rock-salt SrO [Fm-3m] by HSE06 with spin-orbit coupling where it matters, at 300 K => electron density-of-states effective mass (HSE06) 1.19 m_e
RbGaSe2 (rubidium gallium selenide) [C2/c, no. 15], (001) surface plane by r2SCAN+rVV10 => ionization potential (IP) 5.0 eV
Rh4CsGeSiAs [P4/mmm, no. 123] by DFT-r2SCAN => surface energy of the most stable facet and termination 0.07 J m-2, WF of the most easily formed facet in its most stable termination 1.97 eV
Ag2InGaTe2Se2 [C2], neutral Ag vacancy by r2SCAN+rVV10 => ΔM_tot per vacancy 0.00 Bohr magnetons
Pt2PdSi (platinum palladium silicide) [Pnma, no. 62], (111) surface plane by DFT-r2SCAN => E_vac − EF 5.1 eV
W3Si8N14 [P-6m2, no. 187] by DFT-HSE06 => theoretical band gap 1.4 eV
TiW2O6 [P21/c] by DFT-r2SCAN => net magnetization 0.0 μB per atom
beta-GaSe [P6_3/mmc, no. 194] by DFT-HSE06 => theoretical Eg (direct) 1.81 eV, theoretical band gap with SOC 1.79 eV; vs expt.: smallest direct gap 1.97 eV (powder, diffuse reflectance), band gap 2.0 eV
Bi17GdSb6Se36 [Pm, no. 6] by DFT-HSE06 => theoretical band gap 1.2 eV
Mn5O12Te2 [P-1, no. 2] by r2SCAN+U+rVV10 => maximum atomic magnetic moment μ_max 3.32 Bohr magnetons, magnetization 0.00 T, energy of the lowest non-ferromagnetic order relative to the ferromagnetic state -22 meV per magnetic atom
B27-TiB by DFT-r2SCAN => enthalpy of formation -0.9 eV atom⁻¹; vs expt.: formation enthalpy -160.25 kJ/mol, or -0.83044 eV/atom (298 K)
Al2Ge2O7 [Fdd2, no. 43] by DFT-r2SCAN => shear modulus 69 GPa, E 179 GPa
Si2C [P4_2/ncm, no. 138] by DFT-r2SCAN => static dielectric constant for point-charge screening 10.8
Sr3SiO5 [P4/ncc, no. 130] by r2SCAN+U ΔSCF, scaled to measurement => energy of the first 4f→5d absorption band of Ce³⁺ 3.04 eV, Ce³⁺ 5d → 4f emission band position 2.60 eV
Y4TaN5 (yttrium tantalum nitride) [I4, no. 79] by r2SCAN+rVV10 => net magnetization 0.0 μB per atom
Ca5Zn7Mo6O30 (calcium zinc molybdenum oxide) [P-1, no. 2], start: r²SCAN by GW (G0W0 from r2SCAN) => theoretical band gap 5.3 eV
MoSnO4F2 [P-1, no. 2], (001) surface plane by band alignment in G0W0 (on r2SCAN's bands) => ionization energy (G0W0) 11.16 eV, electron affinity χ of the lowest-energy surface from G_0W_0 5.33 eV
Mg3MoO6 [R3], neutral O vacancy by DFT-r2SCAN => ΔM_tot per vacancy 1.99 Bohr magnetons
intermetallic Mg2Zn [Ibam, no. 72], (130) surface plane by DFT-r2SCAN => surface formation energy 0.9 J m-2
CsLa2CuSe4 (cesium lanthanum copper selenide) [Cmcm, no. 63] by DFT-HSE06 => enthalpy of formation -1.8 eV atom⁻¹
Ru2Ti3Ba6CsO18 [P-3m1, no. 164] by r2SCAN+rVV10 => mass per unit volume 5.69 g/cm³, E_compound − E_competing phases 35 meV per atom, cohesive energy 5.89 eV atom⁻¹, N(EF) 0.28 per eV per atom
HoErTaB6 [P-6m2] by r2SCAN+rVV10 => shear modulus 200 GPa, E 460 GPa
α-Ta2C, (01-13) surface plane by DFT-r2SCAN => surface formation energy 3.3 J m-2
AlO(OH) [C2/m] by DFT-HSE06 => theoretical Eg (direct) 6.82 eV
AuAgCuNa2KAs2 [P-1, no. 2], neutral Ag vacancy defect, Ag-rich by DFT-r2SCAN => formation energy 0.8 eV
W2Co3Ge [P63/mmc], (11-20) surface, no spin by DFT-PBEsol => E_vac − EF 4.6 eV
Ti5N7 (titanium nitride) [P4/mmm, no. 123] by DFT-r2SCAN => enthalpy of formation -1.6 eV atom⁻¹
TiTaVIr3Ge2Bi [Cm, no. 8], (010) surface plane by DFT-r2SCAN => surface formation energy 2.1 J m-2
Ba31CaTi7SiN32 [P1] by HSEsol => theoretical band gap 1.7 eV
Ga8In9Cu18GdO36 [P1, no. 1] by DFT-r2SCAN (remark: the magnetic order is undecided) => maximum atomic magnetic moment μ_max 6.83 Bohr magnetons, magnetization 0.09 T, energy of the lowest non-ferromagnetic order relative to the ferromagnetic state 0.0 meV per magnetic atom
CsTa14W2Si16N40 [Amm2] by DFT-r2SCAN => B0 82 GPa
Sr2CaZnGaAsO4 [P21/m] by DFT-r2SCAN => enthalpy of formation -2.3 eV atom⁻¹